Calculated properties

Crystal; Symmetry; experiment; Functional; Volume per atom [Å³/atom]
Rh2FeSn; I4/mmm; -; OFR2; 15
perovskite KZnF3; Pm-3m; volume = 13.29 Å³/atom (diffraction); HSE06+D3; 13
tetragonal Cr5Si3; -; volume = 12.18 Å³/atom (diffraction); MS2; 12
rock-salt LiH; -; volume = 8.16 Å³/atom (diffraction); rVV10; 8
SiI4; Pa-3; volume = 42.98 Å³/atom (diffraction); DFT-PBEsol; 42
lillianite (Pb3Bi2S6); -; volume = 25.89 Å³/atom (diffraction); OFR2; 26
PtHg2; P4/mmm; volume = 21.33 Å³/atom (diffraction); rev-vdW-DF2; 23
rock-salt PbSe; -; volume = 28.67 Å³/atom (298 K, diffraction); DFT (LDA); 28
ε-Cu3Sn; Cmcm; volume = 14.29 Å³/atom (293 K, diffraction); DFT-r2SCAN; 14
Pd2Al; Pnma; -; rev-vdW-DF2; 14
HoB2; P6/mmm; volume = 11.85 Å³/atom (diffraction); revPBE; 12
Sr3Cu2Sc2O5S2; I4/mmm; volume = 15.42 Å³/atom (diffraction); AM05; 15
1T-TiTe2; P-3m1; volume = 26.76 Å³/atom (diffraction); BEEF-vdW; 29
SmScO3; Pnma; volume = 12.70 Å³/atom (diffraction); BEEF-vdW; 13
WCl6; R-3; volume = 25.50 Å³/atom (diffraction); PET-MAD (a learned potential that was trained on r2SCAN), at its own relaxed structure and not DFT's; 27
orthorhombic GdFeO3; -; volume = 11.50 Å³/atom (diffraction); LAK; 12